DFT results

With WC, we obtain for Sn₂SrGe₂ (P-3m1, #164) a density of electronic states g(E) within roughly 0.2 eV on either side of the Fermi level of 0.260 states/eV per atom.

With GGA-PBEsol, we obtain for Ca₃S₂Te (P-3m1, #164) a theoretical E_g^dir of 1.896 eV.

Calculations on Ga₃Pd₂La (P6/mmm, #191) with BLYP yield an enthalpy of formation of -0.66 eV per atom.

With GGA-PBEsol, we obtain for PdHf₂N (P6₃/mmc, #194) a bulk modulus B of 192 GPa.

With HSE, we obtain for ordered Sc₀.₂₅Ga₀.₂₅Al₀.₅N (P2/m, #10) a theoretical E_g^dir of 3.136 eV.

With mBEEF, we obtain for Nb₅Ta₂Ti (I4/mmm, #139) a V/N of 17.3 Å³/atom.

Calculations on lithium tetraselenophosphate (Pmn2₁, #31) with GGA-PBEsol yield a theoretical E_g^dir of 1.899 eV.

Calculations on Cu₂AgFrTe₂ (C2/m, #12) with TASK yield a theoretical band-gap energy of 2.11 eV.

Calculations on ZnLiRbSe₂ (I-4m2, #119) with PET-OMAD-S+D3(BJ) (machine-learned potential) yield a min. optical phonon freq. at Γ (imag. as negative) of 79.62 cm-1, an isotropic average of the lattice thermal conductivity tensor at room temperature of 3.081 W m⁻¹ K⁻¹, a 300 K lattice thermal conductivity (LTC) transverse to the c axis of 3.747 W m⁻¹ K⁻¹, a κ_L,c(300 K) of 1.749 W m⁻¹ K⁻¹ and an isotropic average of the lattice thermal conductivity tensor at room temperature in the absence of isotopic disorder of 3.162 W m⁻¹ K⁻¹.

With DFT-LDA, we obtain for ordered BiSe₀.₅S₀.₅ (R3m, #160) (remark: without LO-TO splitting) a highest phonon wavenumber at q = 0 (without LO–TO splitting) of 164 cm-1.

Calculations on PtTa₃N (Pmmm, #47) with MACE-MPA-0 (machine-learned potential) yield a Hill shear modulus of 71.01 GPa, a polycrystalline Young's modulus (Hill) of 193.9 GPa, a VRH Poisson's ratio of 0.365, an isotropic aggregate V_P of 4.460 km/s, a transverse wave speed c_T in a polycrystalline solid of 2.055 km/s and a Debye temperature from elastic constants of 280.4 K.

Calculations on scandium(III) sulfide (R-3c, #167) (+1.6% (11-20) biaxial strain, out-of-plane dimension fixed) with DFT-LDA yield a strain energy of 6.502 meV/atom and a mean in-plane normal stress in the tension-positive convention of 3.135 GPa.

Calculations on W2PtPd3 (Pmm2) with BLYP yield an enthalpy of formation of -0.12 eV per atom.

Calculations on CsCl-type CoSi (Pm-3m) with WC yield a density of electronic states g(E) within roughly 0.2 eV on either side of the Fermi level of 0.893 states/eV per atom, an average band velocity magnitude at E_F of 2.557 10⁵ m/s, a spin polarization near E_F of -56.86 % and a highest spin magnetic moment among all atomic sites of 0.521 Bohr magnetons.

Calculations on ordered In₀.₇₅Al₀.₂₅P (I-42m, #121) with B3LYP yield a theoretical band-gap energy of 2.38 eV. When In0.75Al0.25P (alloy, P63mc) is measured, the band gap is 2.05 eV (nanostructure, 300 K, cathodoluminescence).

Calculations on VNi (P21/m) (+1.6% uniaxial strain along [010], other dimensions held) with OFR2 yield a density of electronic states g(E) within roughly 0.2 eV on either side of the Fermi level of 1.232 states/eV per atom, an average band velocity magnitude at E_F of 2.470 10⁵ m/s, a strain energy of 3.238 meV/atom and a uniaxial stress (+ tensile, − compressive) of 6.042 GPa.